Calculated properties

Crystal; Symmetry; Case; Method; Remark; Result; expt.
CrW3N4; R-3m; -; PBE; -; spin polarization ratio near the Fermi energy 15.35 %; -
W5MoN6; P-6m2; -; revPBE; -; theoretical energy band gap 0.00 eV; -
Ta2S5; Cmmm; -; rSCAN; doubtful: it includes the strain energy of another functional's geometry; formation energy from the elements -0.76 eV atom⁻¹; -
rock-salt ScN; -; -; PBE; -; mean atomic volume 11.5 Å³/atom; volume = 10.94 Å³/atom (diffraction)
TiW3Co8; P-4m2; -; PBEsol; -; "DOS within ~0.4 eV of EF 1.537 states/eV per atom; spin polarization ratio near the Fermi energy -7.85 %; largest local magnetic moment (spin contribution) 0.289 μB"; -
GeSe; P63mc; -; rev-vdW-DF2; -; formation energy from the elements -0.09 eV atom⁻¹; GeSe (Pnma): formation enthalpy = -50.3 kJ/mol (298.15 K, fluorine combustion calorimetry)
HgMgSeTe; R3m; -; PET-MAD-S 1.6 (machine-learned potential); -; "second-order elastic constant C44 13.75 GPa; Hill-averaged Poisson ratio 0.344; isotropic aggregate VP 3.258 km/s; vt (polycrystal) 1.588 km/s; elastic Debye temperature θD 168.9 K"; -
alpha-Ga4GeO8; -; -; MACE-MPA-0 (machine-learned potential); -; formation energy from the elements -1.97 eV atom⁻¹; -
InGa2N3; R3; +2.4% biaxial strain in the (0001) plane, other dimensions held; rev-vdW-DF2; -; theoretical energy band gap 0.43 eV; -
TaNb2P3; P-6m2; -; PET-OMAD-S (machine-learned potential); without LO-TO splitting; highest Γ-point phonon frequency 393 cm-1; -
FeNi3; Pmmm; on the lattice of PdNi3; PBE; -; "mean nearest-neighbor separation 2.556 angstrom; average Fe-site bond length (12 nearest neighbors) 2.584 angstrom"; -
PdFeCoNi; Pmmm; -; PBE; -; magnetization M 1.40 μ_B/atom; Fe0.25Co0.25Ni0.25Pd0.25 (alloy, Fm-3m): saturation moment per atom = 1.478 μB (magnetization isotherm at 50 K)
Hg2Cd2S3Se; P3m1; -1.5% biaxial strain in the (11-20) plane; PBEsol; -; mean atomic volume 25.7 Å³/atom; -
ZrTa2N3; C2/m; -; PBE; -; mean atomic volume 11.2 Å³/atom; -
ScBiFe2O6; R3; -; PET-OMat-S (machine-learned potential); without LO-TO splitting; highest Γ-point phonon frequency 608 cm-1; -
BiSbSe2Cl2; P21/m; -; HSE06; -; theoretical energy band gap 2.09 eV; -